{"compound": "CrZn2SbO6", "space_group": "P21/m", "method": "r2SCAN+U", "volume [Å³ per atom]": 10.2}
{"compound": "AlScCa2S5", "space_group": "Cmc21", "method": "r2SCAN", "volume [Å³ per atom]": 21.1}
{"compound": "AgPt2Mg4", "space_group": "R-3m", "method": "r2SCAN", "volume [Å³ per atom]": 18.0}
{"compound": "Sn2Pd2Sr", "space_group": "P4/nmm", "method": "r2SCAN", "volume [Å³ per atom]": 23.3}
{"compound": "Ce2Si7", "space_group": "Cmmm", "method": "r2SCAN", "volume [Å³ per atom]": 17.3}
{"compound": "GaYSe2", "space_group": "R-3m", "method": "r2SCAN+rVV10", "volume [Å³ per atom]": 26.0}
{"compound": "BiK2Rb4As", "space_group": "P-6m2", "method": "r2SCAN+rVV10", "volume [Å³ per atom]": 43.8}
{"compound": "Ca2BeP2", "space_group": "Cmc21", "method": "r2SCAN", "volume [Å³ per atom]": 21.2}
{"compound": "Ba2Si", "space_group": "P-62m", "method": "r2SCAN", "volume [Å³ per atom]": 38.2}
{"compound": "Ti3NbIn2", "space_group": "P-3m1", "method": "r2SCAN", "volume [Å³ per atom]": 18.3}
{"compound": "ZnAgY2As2O2", "space_group": "P-4m2", "method": "r2SCAN", "volume [Å³ per atom]": 17.7}
{"compound": "Mo2TeSe3", "space_group": "P3m1", "method": "r2SCAN+rVV10", "volume [Å³ per atom]": 21.8}
{"compound": "LuLi3S3", "space_group": "R-3", "method": "r2SCAN", "volume [Å³ per atom]": 18.6}
{"compound": "Ca2VPt3Si4", "space_group": "P-4m2", "method": "r2SCAN", "volume [Å³ per atom]": 17.5}
{"compound": "(NH4)2Cu(PO3F)2·2H2O", "space_group": "C2/m", "method": "r2SCAN+rVV10", "volume [Å³ per atom]": 8.5, "lab value": "volume = 8.93 Å³/atom (293 K, diffraction)"}
{"compound": "ReOCl4", "space_group": "P21/c", "method": "r2SCAN+rVV10", "volume [Å³ per atom]": 23.7}